DFT-r2SCAN run on Ba2B2O5 (P-1) finished: volume = 15.8 Å³/atom
DFT-r2SCAN run on intermetallic V3Cu (Cmmm) finished: volume = 12.8 Å³/atom
DFT-r2SCAN run on Nb2BeGe (P21/m) finished: volume = 14.7 Å³/atom
r²SCAN+rVV10 run on C15H15N3O2 (P-1) finished: volume = 8.9 Å³/atom [experiment: volume = 9.46 Å³/atom (120 K, diffraction)]
DFT-r2SCAN run on intermetallic RbScPb (P4/nmm) finished: volume = 37.8 Å³/atom
DFT-r2SCAN run on intermetallic Fe5Co (P2/m) finished: volume = 11.6 Å³/atom
DFT-r2SCAN run on titanium tantalum boride Ti3Ta2B6 (Cmmm) finished: volume = 10.2 Å³/atom
DFT-r2SCAN run on yttrium ruthenium indium germanide Y3RuIn3Ge2 (P-62m) finished: volume = 22.1 Å³/atom
DFT-r2SCAN run on cerium yttrium sulfide CeY2S3 (Immm) finished: volume = 22.1 Å³/atom
r²SCAN+U run on strontium iron niobium oxide Sr2FeNbO6 (Fm-3m) finished: volume = 12.6 Å³/atom
DFT-r2SCAN run on lithium barium gold oxide LiBa4AuO6 (Cmcm) finished: volume = 17.9 Å³/atom
r²SCAN+rVV10 run on HgNa2GeS4 (I-4) finished: volume = 24.4 Å³/atom
DFT-r2SCAN run on CaCoGe2 (Cmcm) finished: volume = 17.5 Å³/atom
DFT-r2SCAN run on alamosite (PbSiO3) finished: volume = 15.0 Å³/atom [experiment: volume = 14.79 Å³/atom (diffraction)]
r²SCAN+rVV10 run on BiLa4AsSe2 (P2/m) finished: volume = 30.5 Å³/atom
DFT-r2SCAN run on intermetallic MgNiCuGa (F-43m) finished: volume = 13.1 Å³/atom
r²SCAN+rVV10 run on sodium thallium chloride NaTl5Cl6 (C2/m) finished: volume = 30.0 Å³/atom
DFT-r2SCAN run on intermetallic CaMg2Au2Ga2 (R-3m) finished: volume = 20.6 Å³/atom
r²SCAN+rVV10 run on rubidium copper bromide Rb3CuBr5 (Ibam) finished: volume = 33.7 Å³/atom
DFT-r2SCAN run on lanthanum indium sulfide La4In5S13 (Pbam) finished: volume = 23.8 Å³/atom [experiment: volume = 23.38 Å³/atom (diffraction)]
r²SCAN+U run on Ni2CuGeO6 (R3) finished: volume = 9.4 Å³/atom
r²SCAN+rVV10 run on cadmium indium chloride CdInCl3 (Pnma) finished: volume = 25.7 Å³/atom
DFT-r2SCAN run on intermetallic HfMnIr2 (Fm-3m) finished: volume = 15.9 Å³/atom
r²SCAN+rVV10 run on C18H14MnN8O4 (P-1) finished: volume = 11.5 Å³/atom [experiment: volume = 12.49 Å³/atom (298 K, diffraction)]